DFT results

Task: estimate the r2SCAN result for tetragonal HfCdF6 (P4/mmm, no. 123) (-0.75% biaxial strain in the (001) plane) (remark: doubtful: differences from other cells or methods may come from unequal k-meshes, smearings or other settings).
Answer: optical reflectivity at a wavelength of 589 nm 2.608 %, optical constant n at 589 nm 1.385 and absorption index k at 589 nm 0.002

Task: estimate the PBEsol result for orthorhombic AlWO4 (Cmmm, no. 65) (-1.5% uniaxial strain along [010]).
Answer: volume 10 Å^3/atom
Measurements on unstrained AlWO4 (C2/m) find a volume of 9.78 Å³/atom (diffraction).

Task: estimate the LDA result for tetragonal SnZn2La5 (I4/mcm, no. 140) (remark: doubtful: it includes the strain energy of another functional's geometry).
Answer: enthalpy of formation -0.3 eV per atom

Q: What does PBEsol+DMFT give for rhombohedral Cu3PtRh3 (R3m, no. 160)?
A: The largest persistent d-electron local moment in the paramagnet is 0.217 Bohr magnetons, the highest instantaneous on-site magnetic moment of the d electrons is 1.288 Bohr magnetons and the quasiparticle mass renormalization is 1.198.

Q: What does SevenNet-l3i5 (machine-learned potential) give for L12 Pt3Ge (Pm-3m, no. 221)?
A: The arithmetic mean of the Voigt and Reuss shear moduli is 50.53 GPa, the Young's modulus E in the Hill approximation is 140.6 GPa, the elastic tensor component C11 is 281.1 GPa, the elastic tensor component C12 is 181.2 GPa, the elastic tensor component C44 is 50.91 GPa and the Poisson's ratio (Hill) is 0.391.

Task: estimate the HSE06 result for IrCoAl2 (P4/mmm) (+3% biaxial strain in the (001) plane).
Answer: net magnetization 0.1 μB per atom

Q: What does MS0 give for hexagonal PdCo3 (P-6m2, no. 187) (spins ferromagnetic)?
A: The net magnetization is 1.4 μB per atom.

Q: What does HSE06 give for monoclinic GaPd6Ca2 (C2/m, no. 12) (+1% uniaxial strain along [100])?
A: The density of states N(E) averaged over approximately EF ± 0.2 eV is 0.243 states/eV per atom, the strain-induced change in total energy is 0.468 meV/atom and the uniaxial stress (tension positive) is 0.838 GPa.

Q: What does PBEsol give for Li3NbO4 (P2/c)?
A: The Debye temperature ΘD from the average sound velocity is 604.6 K.

Task: estimate the PET-MAD-S 1.6+D3(BJ) (machine-learned potential) result for tetragonal In3Ru (P42/mnm, no. 136) (+1.5% biaxial strain in the (110) plane).
Answer: volume 22 Å^3/atom

Task: estimate the HSE06 result for tetragonal HfRb4S4 (I-42m, no. 121).
Answer: lattice constant a 7.850 Å, lattice constant c 13.47 Å, volumetric mass density 2.596 g/cm³ and average nearest-neighbor distance ⟨dNN⟩ 2.765 Å

Task: estimate the HSE06 result for rhombohedral Sc2MgGeO6 (R3, no. 146).
Answer: calculated band gap 6.3 eV

Q: What does HSE06 give for rhombohedral NiPtTi2Si2 (R3m, no. 160) (+2.4% uniaxial strain along [11-20]) (remark: doubtful: the result may have an error that comes from the set-up or the analysis)?
A: The median energy of optical excitations is 3.424 eV.

Task: estimate the HSE06 result for rhombohedral DyRbO2 (R-3m, no. 166).
Answer: net magnetization 1.2 μB per atom

Task: estimate the rVV10 result for trigonal Sn2Hf2S7Se (P3m1, no. 156).
Answer: lowest optical phonon frequency at Γ (imaginary shown as negative) 16.53 cm^-1

Task: estimate the PET-MAD-S 1.6+D3(BJ) (machine-learned potential) result for monoclinic C5H5F3GaN (P21/c, no. 14).
Answer: arithmetic mean of the Voigt and Reuss shear moduli 4.59 GPa, Young's modulus E in the Hill approximation 12.42 GPa and Poisson's ratio (Hill) 0.352

Q: What does MACE-MPA-0 (machine-learned potential) give for Pb4S2SeTe (P3m1) (remark: without LO-TO splitting)?
A: The highest optical phonon frequency at Γ is 215 cm^-1.

Task: estimate the r2SCAN result for K3AgH4 (Imm2).
Answer: volumetric mass density 2.446 g/cm³, average nearest-neighbor distance ⟨dNN⟩ 2.081 Å, lattice constant a 5.985 Å, unit cell dimension b 8.432 Å, lattice constant c 6.166 Å and first-shell ⟨d⟩ at the K site 2.893 Å

Task: estimate the HSE12s result for triclinic manganese hexafluorotitanate (MnTiF6) (P-1, no. 2) (-3% biaxial strain in the (010) plane, other dimensions held).
Answer: net magnetization 0.0 μB per atom

Q: What does r2SCAN+rVV10 give for VMo2NbSe8 (P2/m)?
A: The density of states N(E) averaged over approximately EF ± 0.4 eV is 0.711 states/eV per atom.

Q: What does PBEsol give for trigonal Sn2WTaS8 (P3m1, no. 156) (remark: doubtful: it includes the strain energy of another functional's geometry)?
A: The enthalpy of formation is -0.5 eV per atom.

Q: What does PET-OMat-S (machine-learned potential) give for orthorhombic Co4Ta3Ge4 (Immm, no. 71) (remark: without LO-TO splitting)?
A: The highest optical phonon frequency at Γ is 324 cm^-1.

Q: What does PBEsol give for monoclinic Hf2VSeS5 (Cm, no. 8)?
A: The net magnetization is 0.1 μB per atom.

Q: What does r2SCAN0 give for alpha-oxygen (C2/m, no. 12) (-3% biaxial strain in the (100) plane)?
A: The calculated band gap is 5.6 eV.

Q: What does WC give for monoclinic RuTa5 (C2/m, no. 12) (-1% biaxial strain in the (001) plane)?
A: The calculated band gap is 0.0 eV.

Q: What does PET-OMat-S (machine-learned potential) give for Cr2AgCu (P4/mmm)?
A: The enthalpy of formation is 0.5 eV per atom.

Task: estimate the PBEsol result for monoclinic CeAs5 (P21/m, no. 11) (at 4.5 GPa) (remark: doubtful).
Answer: spin polarisation of the electronic states near the Fermi level 13.71 %

Task: estimate the PET-OMat-S (machine-learned potential) result for monoclinic CdSr2GeN (P21/m, no. 11).
Answer: lowest optical phonon frequency at Γ (imaginary shown as negative) 34.84 cm^-1

Task: estimate the PBEsol result for trigonal SrB2O3F2 (P31m, no. 157).
Answer: elastic tensor component C33 117.9 GPa, elastic tensor component C44 44.59 GPa, Poisson's ratio (Hill) 0.203, isotropic aggregate VP 6.522 km s⁻¹, polycrystalline transverse sound velocity 3.979 km s⁻¹ and Debye temperature ΘD from the average sound velocity 610.8 K

Task: estimate the TASK result for triclinic C16H11IO (P1, no. 1).
Answer: calculated Eg^dir 2.531 eV

Task: estimate the r2SCAN+SOC result for tetragonal NiPrSi (P4/nmm, no. 129) (remark: 4f moments left out).
Answer: density of states N(E) averaged over approximately EF ± 0.2 eV 0.862 states/eV per atom and largest single-site spin moment (m_max) 0.005 Bohr magnetons

Q: What does MACE-MPA-0 (machine-learned potential) give for hexagonal Sn2Cu2CeLa (P-6m2, no. 187) (remark: without LO-TO splitting)?
A: The highest optical phonon frequency at Γ is 171 cm^-1.